ordered MgS₀.₅Se₀.₅ (space group P4/mmm, #123), (110) face, 13.3 Å thick | r2SCAN+rVV10 (remark: doubtful: it includes the strain energy of another functional's geometry) | surface energy 0.5 J/m²
chalcopyrite AgGaS₂, (110) face, 8.2 Å thick | DFT (PBEsol) | theoretical Eg 1.6 eV [measured: bulk AgGaS2 (I-42d): band gap = 2.75 eV (298 K)]
Ge₃SiC (space group Cm, #8) | GFN1-xTB (tight binding) | theoretical Eg 0.0 eV
BaHfZn₂ (space group P4/mmm, #123), (110) face, 9.9 Å thick | rev-vdW-DF2 | WF 2.8 eV
GaAl4Sb5 (space group R3m), (11-20) surface, 6.5 Å film | PBE+D3(BJ) | electron affinity 4.8 eV
Ta₈C₅ (space group R3̄m, #166), neutral tantalum-site vacancy (3-fold site), 26-atom simulation cell, Ta-rich chemical potentials | BLYP (remark: doubtful: it includes the strain energy of another functional's geometry) | ΔEf 2.1 eV
TiAl (space group P6̄m2, #187), (112̄0) face, 10.1 Å thick | DFT (PBE) | nearest-neighbor distance averaged over all atoms 2.751 Å | slab thickness d between the centres of the outermost atoms 8.539 Å | minimum nearest-neighbour distance 2.698 Å
BaCuCoAs₂ (space group I4̄m2, #119), (100) face, 8.3 Å thick | DFT (PBE) | D(E) averaged from about 0.2 eV below to about 0.2 eV above EF 0.689 states/eV per atom | spin polarization near EF -11.39 % | maximum atom-resolved spin moment 1.151 μ_B
AlBP₂ (space group P4̄m2, #115), neutral boron-site vacancy, 32-atom host supercell | PBE+D3(BJ) (remark: doubtful: the moment doesn't fit the electron count, so bands are partly filled on this k-mesh) | net spin magnetisation per cell 0.772 μ_B | maximum atom-resolved spin moment 0.108 μ_B
NbW₂MoSi₈ (space group Cmmm, #65), (010) face, 4.0 Å thick | DFT (PBE) | D(E) averaged from about 0.2 eV below to about 0.2 eV above EF 1.033 states/eV per atom
NiO (space group R3̄m, #166) | HSE06 hybrid DFT | theoretical largest gap near EF 4.514 eV | theoretical electronic gap between occupied and empty levels 4.514 eV | maximum atom-resolved spin moment 1.644 μ_B [measured: band gap = 4.0 eV (powder, O K-edge x-ray emission and absorption), ordered moment = 1.8 μB (NaCl type, rhombohedrally distorted, for Ni)]
Ga₂BP₃ (space group Cc, #9), selenium replacing phosphorus (site 2 of 3), sublattice concentration 1/18 | optB88-vdW (remark: doubtful: it includes the strain energy of another functional's geometry) | substitutional energy 1.0 eV
Ta3CN2 (space group Amm2), (010) surface, 9.2 Å film | DFT (PBE) | D(E) averaged from about 0.2 eV below to about 0.2 eV above EF 0.478 states/eV per atom
HfZrTiN₃ (space group P3m1, #156), vanadium replacing zirconium, sublattice concentration 1/4 | DFT (PBEsol) | D(E) averaged from about 0.4 eV below to about 0.4 eV above EF 0.370 states/eV per atom | spin polarization near EF 3.79 % | net spin magnetisation per cell 0.976 μ_B | maximum atom-resolved spin moment 1.033 μ_B
β-NaFeO2-type MgSiN₂, (100) face, 13.2 Å thick | PBEsol+D3 (remark: doubtful: it includes the strain energy of another functional's geometry) | surface energy 2.5 J/m²
Sc₂InN₃ (space group Immm, #71), (001) face, 4.8 Å thick | DFT-LDA | WF 3.7 eV
CoNi2 (space group C2/m), (100) surface, 12.0 Å film | DFT (PBEsol) | D(E) averaged from about 0.2 eV below to about 0.2 eV above EF 1.366 states/eV per atom | spin polarization near EF -76.10 % | maximum atom-resolved spin moment 1.787 μ_B
CaC2-type BaO₂, chlorine replacing oxygen, 6.25% Cl substitution | DFT (PBE) | net spin magnetisation per cell 1 μ_B | maximum atom-resolved spin moment 0.208 μ_B
ordered Ta₀.₅Nb₀.₅N (space group Pmm2, #25) | r2SCAN meta-GGA (remark: doubtful: it includes the strain energy of another functional's geometry) | formation energy per atom -1.3 eV per atom
NbW₃Se₂S₂Te₄ (space group Pm, #6) | optB88-vdW (remark: doubtful) | D(E) averaged from about 0.4 eV below to about 0.4 eV above EF 0.300 states/eV per atom
CoNiGeSi (space group P2₁/m, #11) | DFT (PBEsol) | minimum nearest-neighbour distance 2.270 Å
CdSc2O4 (space group Fd-3m), neutral Sc-on-Cd antisite, 28-atom cell, from the pure elements | DFT (PBEsol) | ΔEf -3.7 eV
Ba₂SrCaTi₄O₁₂ (space group I4/mmm, #139) | DFT (PBEsol) | theoretical Eg 1.8 eV
Hf₂WTiO₈ (space group Cmmm, #65) | DFT (PBE) (remark: doubtful) | D(E) averaged from about 0.4 eV below to about 0.4 eV above EF 0.512 states/eV per atom
LaNbO₄ (space group I4₁/a, #88), neutral argon at an interstitial site, 24-atom host supercell | r2SCAN meta-GGA | theoretical largest gap near EF 3.873 eV | theoretical electronic gap between occupied and empty levels 3.873 eV [measured: undoped LaNbO4 (monoclinic fergusonite, C2/c): band gap = 4.35 eV (powder, UV-vis diffuse reflectance)]
Hf2ZrS3 (space group R32) | optB88-vdW (remark: doubtful: it includes the strain energy of another functional's geometry) | formation energy per atom -1.8 eV per atom
Ge₂N₂O (space group Imm2, #44), (110) face, 8.8 Å thick | PBEsol+D3 | IP 6.8 eV
ordered PtGe₀.₅Si₀.₅, (100) slab, ~7 Å thick ({110} of the parent tetragonal lattice), outermost Ge replaced by Zr | DFT (PBEsol) | nearest-neighbor distance averaged over all atoms 2.474 Å | thickness between the outermost atoms 6.135 Å | nearest-neighbour distance from a substitution site to the rest of the slab 2.531 Å
Sc2InAlN4 (space group Pmm2), Cd substituting for Al, 1 in 4 | DFT-LDA (remark: doubtful) | theoretical largest gap near EF 1.330 eV
VSnS₄ (space group C2/m, #12), 2D sheet, number of layers: 2 | PBE+D3(BJ) | nearest-neighbor distance averaged over all atoms 2.390 Å | thickness between the outermost atoms 8.426 Å | average layer-to-layer distance 5.500 Å
stibiocolumbite (SbNbO₄), tin replacing antimony, 25% Sn substitution | r2SCAN meta-GGA | cell parameter a 5.582 Å | b 4.951 Å | c-axis length 11.83 Å | average distance from the dopant site to its 5 nearest neighbors 2.177 Å | ΔV/V (per-atom volumes) -0.115 %
H₄MgZnO₄ (space group C2/m, #12) | HSE06 hybrid DFT | theoretical largest gap near EF 4.975 eV | theoretical electronic gap between occupied and empty levels 4.975 eV